Computed values

In4AsP3 (Cc) by PET-OMAD-S (machine-learned potential) => atomic volume 26 Å^3/atom
MgScYO4 (Aem2), at p = 6 GPa by PBE => atomic volume 12 Å^3/atom
rock-salt HfN by r2SCAN+rVV10 => atomic volume 11 Å^3/atom [observed: volume = 11.53 Å³/atom (diffraction)]
LaTiFe4Si4 (C2/m) by PBE => atomic volume 15 Å^3/atom